Formula; Space group; System; Theory; Remark; Volume [Å³/atom]; experiment
CuCrTiS4; No. 74; +0.5% biaxial strain in the (100) plane; MACE-MPA-0 (machine-learned potential); -; 17.9; -
rock-salt LaP; Fm-3m; -; PET-OMat-S (machine-learned potential); -; 27.7; volume = 27.18 Å³/atom (diffraction)
CuO2; No. 227; +2% biaxial strain in the (001) plane; DFT-PBE; -; 12.0; unstrained CuO2 (Fmmm): volume = 18.93 Å³/atom (diffraction)
WMoS3Se; No. 156; -1% biaxial strain in the (0001) plane; GFN1-xTB (tight binding); doubtful: it relaxed to a cell whose proportions differ from the given one's by over 8%; 17.4; -